DFT results

Compound	Space group	Case	experiment	Theory	Remark	Result
Ge3Sn3N8	Pm	+2% uniaxial strain along [001]	-	PBE	-	elastic strain energy 1.681 meV atom⁻¹; σ (uniaxial, tension positive) 2.103 GPa
Ge₂As₂Te₅	P3̄m1, #164	P3̄m1 configuration, 0% heteroatomic pairs	-	PBEsol	doubtful: it includes the strain energy of another functional's geometry	total energy minus that of the P3̄m1 configuration in which 29% of pairs are unlike 25.16 meV atom⁻¹
wurtzite CdTe	P63mc	-	CdTe (F-43m): volume = 34.01 Å³/atom (diffraction)	PW91	-	mean atomic volume 35.8 Å^3/atom
rock-salt YS	Fm-3m	-	shear modulus = 48.88 GPa (NaCl type, polycrystal), Young's modulus = 125.5 GPa (single crystal, isotropic average of ultrasonic single-crystal elastic constants), C11 = 250 GPa, C12 = 20 GPa	LDA	-	electronic DOS in a window of about ±0.2 eV centered on the Fermi energy 0.415 states/eV per atom; ⟨vF⟩ 9.549 10⁵ m/s; Hill-averaged shear modulus GH 52.07 GPa; E_VRH 135.6 GPa; stiffness matrix element C11 286.4 GPa; stiffness matrix element C12 27.84 GPa
HfTaNbC3	P-3m1	P-3m1 order with 0% unlike pairs	-	optB88-vdW	doubtful: it includes the strain energy of another functional's geometry	total-energy difference E − E(ordered P3m1) 11.01 meV atom⁻¹
V₂RhCo₃	P6₃/mmc, #194	-	-	PBE	-	lattice constant a 4.653 Å; unit cell dimension c 7.881 Å
YSc₂Ga₃N₆	C2, #5	+1.5% (010) biaxial strain	-	GLLB-SC	-	calculated lowest direct band-gap energy E_dir 2.934 eV
SbB₂As₃	Cmc2₁, #36	external pressure of 16 GPa	-	MACE-MPA-0 (machine-learned potential)	-	mean atomic volume 16.1 Å^3/atom
cubic perovskite lanthanum aluminate	-	+2% (001) biaxial strain	-	PBE	-	elastic strain energy 9.140 meV atom⁻¹; average in-plane stress (tensile positive) 6.566 GPa
TiWO5	Pmn21	-	-	MACE-MPA-0 (machine-learned potential)	-	Hill-averaged shear modulus GH 59.44 GPa; E_VRH 157.1 GPa; isotropic Poisson ratio (VRH) 0.321; polycrystalline longitudinal elastic wave velocity vl 6.469 km/s; aggregate shear-wave velocity VS 3.320 km/s; Debye temperature (elastic) 462.5 K
InGaAsSb	R3m, #160	-	-	PBEsol	-	mean atomic volume 28.6 Å^3/atom
SnSiGe₂	Cm, #8	uniaxial strain ε = +2% along [100]	-	PBE	-	elastic strain energy 3.272 meV atom⁻¹; σ (uniaxial, tension positive) 1.946 GPa